[PBEsol] TaIrNi (P63/mmc, No. 194): lowest optical phonon at the zone centre (negative if imaginary) = 67.26 cm⁻¹, resistivity from phonons at 300 K (in the basal plane) = 29.67 μΩ cm, resistivity from phonons at 300 K (along c) = 15.69 μΩ cm, electron-phonon coupling constant λ = 0.186, electrons' mean free path at 300 K = 14.38 nm
[HSE06] MgNbCu4 (F-43m): volume = 14 Å³/atom
[AM05] K2GaBC2 (C2/m, No. 12) (remark: doubtful: it includes the strain energy of another functional's geometry): energy of mixing from KBC and KGaC in the P63/mmc structure = 102.9 meV/atom
[optB88-vdW] HfZrCO (P4/mmm, No. 123): density of states within about 0.2 eV of the Fermi level = 0.354 states/eV per atom, mean Fermi velocity = 7.628 10⁵ m/s
[PBEsol] YHfCu2 (P4/mmm), on the lattice of YHfZn2: density of states within about 0.2 eV of the Fermi level = 1.209 states/eV per atom, mean Fermi velocity = 2.397 10⁵ m/s, Drude plasma energy (mean over directions) = 3.860 eV, Drude plasma energy (in the basal plane) = 4.212 eV, Drude plasma energy (along c) = 3.034 eV, resistivity times mean free path, ρλ (mean over directions) = 12.07 10⁻¹⁶ Ω m²
[GLLB-SC] LiCuGa2Se2S2 (C2, No. 5), (010) biaxial strain, ε = +2.4%: calculated smallest direct gap = 2.584 eV
[MS1] ScCo2Sn (Fm-3m), +3% biaxial strain in the (001) plane (remark: doubtful): volume = 16 Å³/atom [observed: unstrained ScCo2Sn (Fm-3m): volume 14.81 Å³/atom (diffraction)]
[revM11] Al2CO (P-4m2): calculated band gap = 7.2 eV